Simulation summary

PbInS (space group R-3m) was studied in rev-vdW-DF2, where its V/N equals 29.2 Å³/atom.

Within PBE, AgAsSe₂ (space group P4/mmm) (remark: doubtful) is found to have an average Fermi velocity of 5.068 10⁵ m/s.

Within PW91, gallium monophosphide (GaP) (space group P6₃/mmc) is found to have a DOS near EF (about ±0.2 eV) of 0.364 states/eV per atom and an average Fermi velocity of 7.421 10⁵ m/s.

ScGa₂InN₄ (space group P-42m) (uniaxial [100] strain of -2%) was studied in GFN1-xTB (tight binding), where its E(ε) − E(0) equals 1.124 meV atom⁻¹ and its uniaxial stress (tension positive) equals -1.477 GPa.

W₂ThLaB₈ (space group Amm2) (ε_biax = +1.5% in the (001) plane) was studied in r2SCAN+D3(BJ)-ATM+SOC, where its DOS near EF (about ±0.4 eV) equals 0.246 states/eV per atom, its E(ε) − E(0) equals 7.750 meV atom⁻¹ and its mean in-plane normal stress in the tension-positive convention equals 6.882 GPa.

Within PBEsol, Sc3AlN4 (space group P21/m) (-2.4% biaxial strain in the (001) plane) is found to have a V/N of 10.1 Å³/atom.

Within r2SCAN, LiMgPdSn-type CoFeMnGe (remark: doubtful: it includes the strain energy of another functional's geometry) is found to have a heat of formation of -0.11 eV/atom.

ZrS2 (space group P-3m1) (-1.5% biaxial strain in the (0001) plane) was studied in LDA, where its harmonic average of the effective mass of holes over crystal directions equals 0.551 m_e.

A two-dimensional structure of ordered Sn₀.₅Ge₀.₅O₂ (uniaxial Δa/a0 = +0.8%, with a the shortest lattice vector) was studied in HSE06, where its calculated energy band gap equals 4.59 eV.

Within GFN1-xTB (tight binding), ordered PbS₀.₂Te₀.₈ (space group I4/mmm) (remark: without LO-TO splitting) is found to have a top zone-centre optical mode of 263 cm-1.

Within PET-MAD-S 1.6 (machine-learned potential), zinc-blende gallium(III) antimonide (space group F-43m) (keeping the AlSb lattice) (remark: without LO-TO splitting) is found to have a top zone-centre optical mode of 215 cm-1. When unstrained GaSb (zinc blende, F-43m) is measured, the highest zone-centre phonon is 225.6 cm⁻¹ (Raman scattering).

Within PBE+SOC, CoCu₃Sb₂ (space group P4mm) (remark: doubtful) is found to have a DOS near EF (about ±0.2 eV) of 0.621 states/eV per atom.

BiZn (space group Pbca) (ε_biax = -0.8% in the (001) plane) was studied in PBEsol, where its lattice constant a equals 6.329 angstrom, its length of lattice vector b equals 7.881 angstrom, its c-axis lattice parameter equals 8.357 angstrom, its calculated density equals 8.744 g/cc, its mean nearest-neighbor separation equals 2.681 angstrom and its shortest Bi–neighbor distance in the first coordination shell equals 2.724 angstrom.

SnCdBa₂H₈ (space group P4mm) (ε_biax = -3% in the (001) plane) was studied in revPBE+D3 (remark: doubtful), where its DOS near EF (about ±0.4 eV) equals 0.071 states/eV per atom.

Sr₂BaP₂O₈ (space group R-3m) (ε_biax = +4.5% in the (0001) plane) was studied in r2SCAN, where its harmonic average of the effective mass of holes over crystal directions equals 2.286 m_e.

Pb₂MgS₂Se (space group Imm2) (biaxially strained by +1.5% in the (100) plane, cell otherwise fixed) was studied in GLLB-SC, where its harmonic average of the effective mass of holes over crystal directions equals 0.377 m_e.